Calculated properties

According to PET-OMat-S (machine-learned potential), KMn2F7 in Cmmm, no. 65 has a volume per atom of 14.6 Å³ per atom.
According to r²SCAN+D3(BJ), Ta2GeSeTe in P3m1 has a volume per atom of 22.2 Å³ per atom.
At the DFT-r2SCAN level, ordered ZrSnS3.5Se0.5 in Cm, no. 8 shows a volume per atom of 24.3 Å³ per atom.
In the lab, C7H5Br2NO2 (P-1) at ambient pressure shows a volume of 12.35 Å³/atom (293 K, diffraction). At the rVV10 level, C7H5Br2NO2 in P-1, no. 2 (at 2 GPa) shows a volume per atom of 10.9 Å³ per atom.